Simulation summary

## rhombohedral ordered Ga0.5Al0.5As0.75Sb0.25 in R3m
r2SCAN meta-GGA results
polycrystalline transverse sound velocity: 2.993 km/s
Debye temperature from elastic constants: 340.8 K

## rhombohedral ordered Hg0.5Cd0.5S in R3m
HSE06@PBE results
calculated minimum direct energy gap: 1.078 eV

## orthorhombic C2H10N2Te5 in P21212
LAK results
density of states N(E) averaged over approximately E_F ± 0.4 eV: 0.123 states/eV per atom

## triclinic InPdF6 in P-1, -2.4% uniaxial strain along [100]
SevenNet-0 (machine-learned potential) results
energy relative to the unstrained structure: 0.565 meV atom⁻¹
longitudinal stress in uniaxial tension (+) or compression (−): -0.541 GPa

## trigonal Re3Se4Te2 in P3m1, at 3 GPa
DFT-LDA results
calculated energy gap: 0.00 eV

## Mg2AgAlTe4 in I-42m
r2SCAN meta-GGA results
V/N: 32.2 Å^3/atom

## tetragonal ordered Cs0.25Rb0.25K0.5SrBi in I4mm
WC results
conduction-band effective mass: 0.16 m_0

## orthorhombic CoNb5 in Cmmm
PET-OMat-S (machine-learned potential) results
lowest optical phonon frequency at Γ (imaginary shown as negative): 114.1 cm⁻¹

## LaPd4Ag in F-43m
GGA-PBEsol results
density of states N(E) averaged over approximately E_F ± 0.2 eV: 0.772 states/eV per atom
Hill-averaged shear modulus G_H: 48.74 GPa
VRH-averaged elastic modulus E: 130.8 GPa
C11: 191.4 GPa
C12: 111.8 GPa
C44: 55.78 GPa

## orthorhombic SnAuPt7 in Imm2
r2SCAN meta-GGA results
V/N: 16.0 Å^3/atom

## Ba2CoB2O6 in R-3m, +3.6% biaxial strain in the (0001) plane, other dimensions held
r2SCAN meta-GGA results
mean nearest-neighbour (NN) spacing: 1.733 Å
shortest B–X distance (X in the first shell): 1.401 Å
d_max from B to its first coordination shell: 1.401 Å

## trigonal Ga2AlN2P in P3m1
r2SCAN meta-GGA results
density: 4.559 g cm⁻³
mean nearest-neighbour (NN) spacing: 1.992 Å
a-axis lattice constant: 3.363 Å
unit cell dimension c: 8.383 Å

## LuFeC2 in P4/nmm
PET-OMat-S (machine-learned potential) results
incompressibility: 191 GPa

## fluorite CaF2, +0.5% uniaxial strain along [111]
GGA-PBEsol results
hole effective mass m_h* harmonically averaged over directions: 1.933 m_0
energy relative to the unstrained structure: 0.088 meV atom⁻¹
longitudinal stress in uniaxial tension (+) or compression (−): 0.430 GPa

## K2AgYb3S6 in C2/m
HSE06 hybrid DFT results
remark: doubtful: a missing or small moment may come from starting with too little spin, or none
calculated energy gap: 0.00 eV

## monoclinic ordered SnS0.2Se0.8 in C2/m, at 1.5 GPa
GGA-PBEsol results
a-axis lattice constant: 13.73 Å
unit-cell parameter b: 4.148 Å
unit cell dimension c: 10.13 Å
density: 6.221 g cm⁻³
mean nearest-neighbour (NN) spacing: 2.904 Å
shortest S–X distance (X in the first shell): 2.869 Å

## Sr2CaPBi in P4/mmm
SOGGA results
ΔE_f: -0.89 eV/atom

## tetragonal MoSrCO2 in P4/mmm
HSE06 hybrid DFT results
remark: doubtful
density of states N(E) averaged over approximately E_F ± 0.2 eV: 0.126 states/eV per atom

## trigonal ordered NbSe0.75S1.25 in P3m1
GFN1-xTB (tight binding) results
remark: doubtful: it relaxed to a cell whose proportions differ from the given one's by over 8%; without LO-TO splitting
highest optical phonon frequency at Γ: 374 cm⁻¹

## tetragonal NiVPt2Ge2 in P-4m2
MACE-MPA-0 (machine-learned potential) results
ΔE_f: -0.32 eV/atom

## CrPO4 in Cmcm, at 15 GPa
revTPSS results
maximum atom-resolved spin moment: 2.796 μ_B
expt.: CrPO4 (Cmcm): ordered moment 2.55 μB (for Cr, give or take 0.1, at 5 K, by neutron diffraction, on a powder)

## tetragonal BiAu3 in I4/mmm
HSE06 hybrid DFT results
density of states N(E) averaged over approximately E_F ± 0.2 eV: 0.325 states/eV per atom
average v_F: 9.407 10⁵ m/s

## orthorhombic CuNiLa2Si4 in Amm2
MACE-MPA-0 (machine-learned potential) results
ΔE_f: -0.73 eV/atom

## triclinic W2Sc2BC2 in P1, +1.6% biaxial strain in the (001) plane, other dimensions held
HSE06 hybrid DFT results
calculated energy gap: 0.00 eV